{"formula": "BeMgCsI5", "sg": "P1, No. 1", "xc": "PET-MAD-S 1.6 (machine-learned potential)", "remark": "without LO-TO splitting", "highest optical phonon frequency at Γ [cm^-1]": 480}
{"formula": "ordered In0.75Ga0.25Se", "sg": "R3m, No. 160", "case": "+1.5% isotropic strain within the (0001) plane", "xc": "rVV10", "remark": "without LO-TO splitting", "highest optical phonon frequency at Γ [cm^-1]": 235}
{"formula": "Sn5GeSi4C2", "sg": "Cm", "xc": "DFT-PBEsol", "remark": "without LO-TO splitting", "highest optical phonon frequency at Γ [cm^-1]": 782}
{"formula": "RhAgS2", "sg": "R-3m, No. 166", "xc": "MACE-MPA-0 (machine-learned potential)", "remark": "without LO-TO splitting", "highest optical phonon frequency at Γ [cm^-1]": 340}
{"formula": "AuLaS2", "sg": "C2/m, No. 12", "xc": "DFT (LDA)", "remark": "without LO-TO splitting", "highest optical phonon frequency at Γ [cm^-1]": 383}
{"formula": "BTaO4", "sg": "F-43m", "xc": "vdW-DF3-opt1", "remark": "without LO-TO splitting", "highest optical phonon frequency at Γ [cm^-1]": 1149}
{"formula": "CuBiS2", "sg": "Pnma", "case": "at 3 GPa", "xc": "DFT-PBEsol", "remark": "without LO-TO splitting", "highest optical phonon frequency at Γ [cm^-1]": 348}
{"formula": "ZnHg4SSe4", "sg": "R3m, No. 160", "xc": "Stillinger-Weber (force field)", "remark": "without LO-TO splitting", "highest optical phonon frequency at Γ [cm^-1]": 340}
{"formula": "NbInO4", "sg": "Pnc2, No. 30", "expt.": "NbInO4 (P2/c): highest zone-centre phonon = 817 cm⁻¹ (powder, Raman spectroscopy)", "xc": "DFT-PBEsol", "remark": "without LO-TO splitting", "highest optical phonon frequency at Γ [cm^-1]": 819}
{"formula": "HfAgKF6", "sg": "P312, No. 149", "xc": "DFT-PBEsol", "remark": "without LO-TO splitting", "highest optical phonon frequency at Γ [cm^-1]": 566}
{"formula": "Cs3KAu2AsP", "sg": "Pm", "case": "-1% biaxial strain in the (001) plane", "xc": "DFT (r2SCAN)", "remark": "without LO-TO splitting", "highest optical phonon frequency at Γ [cm^-1]": 291}
{"formula": "ordered AlAs0.5Sb0.5", "sg": "R3m, No. 160", "case": "uniaxial strain ε = +1% along [11-20]", "xc": "DFT-PBEsol", "remark": "without LO-TO splitting", "highest optical phonon frequency at Γ [cm^-1]": 354}
{"formula": "Sn2GeSiO8", "sg": "Cmmm, No. 65", "xc": "PET-OMAD-S (machine-learned potential)", "remark": "without LO-TO splitting", "highest optical phonon frequency at Γ [cm^-1]": 796}
{"formula": "LaSb2O4Cl", "sg": "P4/mmm, No. 123", "xc": "DFT (r2SCAN)", "remark": "without LO-TO splitting", "highest optical phonon frequency at Γ [cm^-1]": 534}
{"formula": "Ca2ZnTe2S", "sg": "Immm", "xc": "SevenNet-0 (machine-learned potential)", "remark": "without LO-TO splitting", "highest optical phonon frequency at Γ [cm^-1]": 252}
{"formula": "ZrTaSnS6", "sg": "P3m1", "xc": "r2SCAN+D3(BJ)", "remark": "without LO-TO splitting", "highest optical phonon frequency at Γ [cm^-1]": 377}
{"formula": "Cs2GeF2Cl4", "sg": "I4/mmm", "case": "+2% biaxial strain in the (001) plane", "xc": "DFT-PBEsol", "remark": "without LO-TO splitting", "highest optical phonon frequency at Γ [cm^-1]": 582}
{"formula": "InY3N", "sg": "Pm-3m, No. 221", "case": "+1.5% isotropic strain within the (001) plane", "xc": "DFT-PBEsol", "remark": "without LO-TO splitting", "highest optical phonon frequency at Γ [cm^-1]": 431}
{"formula": "AlGa2NAs2", "sg": "Cm, No. 8", "xc": "DFT-PBEsol", "remark": "without LO-TO splitting", "highest optical phonon frequency at Γ [cm^-1]": 659}
{"formula": "Pd3Si2", "sg": "R-3m, No. 166", "case": "-1.2% isotropic strain within the (0001) plane", "xc": "DFT (r2SCAN)", "remark": "without LO-TO splitting", "highest optical phonon frequency at Γ [cm^-1]": 387}
{"formula": "AuAgLaMg", "sg": "R3m, No. 160", "xc": "PET-MAD-S 1.6 (machine-learned potential)", "remark": "without LO-TO splitting", "highest optical phonon frequency at Γ [cm^-1]": 229}
{"formula": "CuGeSbTe", "sg": "R3m, No. 160", "case": "+1.2% shear, axes [0001] and [11-20]", "xc": "PET-OMAD-S (machine-learned potential)", "remark": "without LO-TO splitting", "highest optical phonon frequency at Γ [cm^-1]": 231}
{"formula": "PbGe8Si3", "sg": "P3m1, No. 156", "case": "at p = 2 GPa", "xc": "PET-OMAD-S (machine-learned potential)", "remark": "without LO-TO splitting", "highest optical phonon frequency at Γ [cm^-1]": 390}
{"formula": "Ti3Si", "sg": "I4/mmm", "xc": "BEEF-vdW", "remark": "without LO-TO splitting", "highest optical phonon frequency at Γ [cm^-1]": 327}